DFT results

| crystal | symmetry | system | experiment | theory | result |
|---|---|---|---|---|---|
| L12 YPt3 | - | - | volume = 16.93 Å³/atom (diffraction) | DFT (r2SCAN) | volume 17.2 Å^3/atom |
| InAlP2 | P-4m2 | - | Al0.5In0.5P (alloy, F-43m): electron mobility = 400 cm²/(V s) (1e+17 carriers per cm³, 300 K, n-type, Se-doped) | PBEsol on HSE06 bands+SOC | spherically averaged electron mobility μn (300 K) 307.7 cm² V⁻¹ s⁻¹; electron mobility in the ab plane at 300 K 245.7 cm² V⁻¹ s⁻¹; 300 K electron mobility along the crystallographic c-axis 431.6 cm² V⁻¹ s⁻¹; one-third of the trace of the hole mobility tensor at 300 K 183.2 cm² V⁻¹ s⁻¹; basal-plane μp at 300 K 184.8 cm² V⁻¹ s⁻¹; 300 K hole mobility along the crystallographic c axis 180.2 cm² V⁻¹ s⁻¹ |
| trigonal GaBNP | P3m1 | ε_biax = -3% in the (0001) plane | - | PBEsol on HSE06 bands+SOC | spherically averaged electron mobility μn (300 K) 1105 cm² V⁻¹ s⁻¹; average in-plane electron mobility at 300 K (strain plane) 882.8 cm² V⁻¹ s⁻¹; electron mobility perpendicular to the strained plane at 300 K 1550 cm² V⁻¹ s⁻¹; one-third of the trace of the hole mobility tensor at 300 K 243.1 cm² V⁻¹ s⁻¹; mean in-plane hole mobility at 300 K (plane of strain) 322.9 cm² V⁻¹ s⁻¹; hole mobility perpendicular to the strained plane at 300 K 83.63 cm² V⁻¹ s⁻¹ |
| TlBiSe2 | R-3m | - | - | DFT (PBEsol) | elastic constant C44 32.32 GPa; isotropic Poisson ratio (VRH) 0.272; longitudinal acoustic velocity (polycrystalline average) 2.975 km/s; polycrystalline transverse sound velocity 1.665 km/s; Debye characteristic temperature from elastic data 180.0 K |
| trigonal TaTi2C3 | P-3m1 | - | - | DFT (r2SCAN) | ρλ product along [001] 11.33 10⁻¹⁶ Ω m² |
| monoclinic Mg4TeSe3 | Cm | - | - | DFT (PBEsol) | average distance from Te to its 4 nearest neighbors 2.737 angstrom; average distance from Se to its 4 nearest neighbors 2.590 angstrom |
| body-centered cubic metallic lithium | - | +1.6% biaxial strain in (001), no Poisson relaxation | unstrained Li (Im-3m): plasma energy = 6.4 eV (Drude fit to optical data), plasma energy = 6.4 eV (by fitting optical data) | DFT-LDA | DOS within ~0.2 eV of EF 0.479 states/eV per atom; mean carrier speed at the Fermi energy 8.269 10⁵ m/s; orientationally averaged unscreened plasma frequency 6.781 eV; ωp (basal plane) 6.776 eV; Drude plasma energy ħω_p along the c axis 6.791 eV; ⟨ρλ⟩ (orientational average) 9.153 10⁻¹⁶ Ω m² |
| tetragonal Al2PAs | P-4m2 | - | - | GW (G0W0 from PBEsol) | calculated energy gap 1.89 eV |
| cubic Sr6SnPbO2 | Fm-3m | - | - | PBEsol+D3(BJ) | Debye characteristic temperature from elastic data 311.7 K |
| ZnO | F-43m | +4.5% biaxial strain in the (111) plane | unstrained ZnO (zinc blende, F-43m): band gap = 3.27 eV | RPBE | calculated energy gap 0.47 eV |
| tetragonal HfNbC2 | P4/mmm | - | - | DFT (PBEsol) | volume 11.6 Å^3/atom |
| tetragonal TiAlCu2 | P4mm | lattice parameters set to TiCoCu2 values | - | DFT-LDA | DOS within ~0.2 eV of EF 0.525 states/eV per atom; mean carrier speed at the Fermi energy 3.654 10⁵ m/s |